Formula  Space group  Functional  Volume per atom [Å³ per atom]  lab value
RaLaAgTe3  Cmcm, no. 63  r²SCAN+rVV10  35  -
V5Rh4Pt  P4/mmm, no. 123  DFT-r2SCAN  14  -
Y5Pb3  P63/mcm, no. 193  DFT-r2SCAN  29  -
Ti3Nb3Bi2  R32  DFT-r2SCAN  19  -
Hf2NbCo2  Immm  DFT-r2SCAN  16  -
Ca3H5Br  Cmcm, no. 63  DFT-r2SCAN  14  -
Na3FeO3  Cc, no. 9  r²SCAN+U  14  volume = 14.05 Å³/atom (diffraction)
Be2(BO3)I  R-3c, no. 167  DFT-r2SCAN  15  -